DFT results

formula	space group	case	theory	remark	result	measured
IrCuAl6	P-6m2	at 7.5 GPa	WC	-	electronic DOS in a window of about ±0.2 eV centered on the Fermi energy 0.314 states/eV per atom	-
AgCrSSe	R3m	+1.5% uniaxial strain along [0001], other dimensions held	DFT (PBEsol)	-	magnetization M 0.8 μB/atom	-
ordered GaSb1.5P1.5As	Imm2	-	PET-MAD-S 1.6 (machine-learned potential)	-	V/N 24 Å3/atom	-
La2WTe6	R-3	at 1.5 GPa	DFT (PBE)	-	V/N 30 Å3/atom	-
SnCl4	P2/c	-	HSE03	-	computed VBM–CBM gap 3.3 eV	-
Lu3LaB	Pm-3m	-	DFT-LDA	-	volumetric mass density 9.300 g/cm^3; average nearest-neighbor distance 2.674 Å; cell length a 4.939 Å; mean distance between the lutetium site and the 2 closest atoms 2.469 Å	-
TiSe2	P-3m1	on the lattice of SnSe2	rev-vdW-DF2	-	mean Fermi velocity ⟨vF⟩ 1.911 10⁵ m/s	-
Ba3IrMn2O9	R3m	-1.5% biaxial strain in the (0001) plane	RPBE	doubtful	electronic DOS in a window of about ±0.4 eV centered on the Fermi energy 0.308 states/eV per atom; DOS spin polarization near EF -37.63 %	-
Ti2NbMo3	Cmmm	+2.4% biaxial strain in the (001) plane	DFT (PBEsol)	-	longest Ti bond length in the first coordination shell 3.244 Å; strain perpendicular to the (001) plane -2.605 %	-
HgTe	F-43m	-	Stillinger-Weber (force field)	-	GH 14.42 GPa; polycrystalline Young's modulus (Hill) 38.86 GPa; elastic modulus C11 56.65 GPa; elastic modulus C12 35.13 GPa; elastic modulus C44 17.55 GPa; Poisson's ratio νH in the Hill approximation 0.347	shear modulus 14.6 GPa (290 K, Hill average from single-crystal stiffnesses), Young's modulus 39.4 GPa (290 K, Hill average from single-crystal stiffnesses), C11 53.86 GPa (single crystal, 290 K, ultrasonic), C12 38.1 GPa (zincblende, 290 K), C44 22.2 GPa, Poisson's ratio 0.344 (isotropic average of measured elastic constants)
AlTa3Co8	P3m1	-	DFT-LDA	-	formation enthalpy -0.3 eV/atom	-
Li2NbBiO6	R-3	-	MACE-MPA-0 (machine-learned potential)	-	V/N 12 Å3/atom	-
ordered BaSc2Hf0.5Zr0.5O6	Pm	-	MACE-MPA-0 (machine-learned potential)	-	V/N 13 Å3/atom	-
Tl2ClI	Amm2	-	HSE06 hybrid DFT	-	computed minimum direct energy gap 2.349 eV	-
K2CdZnSb2	P-6m2	-	r2SCAN meta-GGA	-	incompressibility 26 GPa	-
InSb	-	-	r2SCAN meta-GGA	doubtful: the gap is so narrow that the bands may be crossed or inverted	computed minimum direct energy gap 0.027 eV	band gap 0.17 eV (zincblende, 300 K)
InP	-	-0.5% biaxial strain in the (001) plane	PBE+D3	-	V/N 26 Å3/atom	unstrained InP (F-43m): volume 25.27 Å³/atom (diffraction)
CdSnI4	C2/m	-	DFT-LDA	-	wavenumber of the lowest-lying optical phonon at the Brillouin zone centre (negative if imaginary) 36.55 cm^-1	-
MgCuSn	F-43m	-	DFT (PBEsol)	-	computed VBM–CBM gap 0.0 eV	-
WMo2CrN4	P3m1	-0.5% biaxial strain in the (0001) plane	WC	doubtful	electronic DOS in a window of about ±0.2 eV centered on the Fermi energy 0.468 states/eV per atom	-
cubic BAs	F-43m	-2.4% biaxial strain in the (001) plane, other dimensions held	GW (G0W0@PBE)	-	computed VBM–CBM gap 1.6 eV	unstrained BAs (zincblende, F-43m): band gap 1.83 eV (single crystal, UV-Vis transmission)
Ta2PSbS2	Cm	+2.25% shear strain between [010] and [100]	DFT (PBE)	-	computed VBM–CBM gap 0.0 eV	-
ordered W0.5Mo0.5O3	C2/m	-	r2SCAN meta-GGA	-	V/N 13 Å3/atom	-
fluorite-type CoSi2	-	-3% uniaxial strain along [111]	r2SCAN meta-GGA	-	computed VBM–CBM gap 0.0 eV	-
Pd2AgLi	Fm-3m	-	PET-OMat-S (machine-learned potential)	-	formation enthalpy -0.2 eV/atom	-
Ba2AsVO6	Amm2	-	DFT (PBEsol)	-	N(EF) 0.284 states/eV per atom; DOS spin polarization near EF 84.29 %	-
cubic AgIn5S8	-	+2% biaxial strain in the (001) plane	DFT (PBEsol)	-	V/N 23 Å3/atom	-
KScTi2O6	Amm2	-	r2SCAN+rVV10	doubtful: it includes the strain energy of another functional's geometry	formation enthalpy -3.3 eV/atom	-
InGa5P6	Cm	+3% biaxial strain in the (001) plane, other dimensions held	DFT (PBE)	without LO-TO splitting	maximum zone-center phonon frequency (no LO-TO splitting) 339 cm^-1	-
Li2CoRhO4	C2/m	-1.5% biaxial strain in the (100) plane	DFT (PBE)	-	cell length a 9.634 Å; lattice parameter b 2.900 Å; lattice constant c 5.089 Å; volumetric mass density 5.685 g/cm^3; average nearest-neighbor distance 1.988 Å; shortest Li nearest-neighbour distance 2.079 Å	-
KBiHf2O6	Amm2	at 5 GPa	PET-OMAD-S (machine-learned potential)	-	V/N 13 Å3/atom	-
antiperovskite Sr3NP	Pm-3m	-	DFT (PBEsol)	-	V/N 25 Å3/atom	-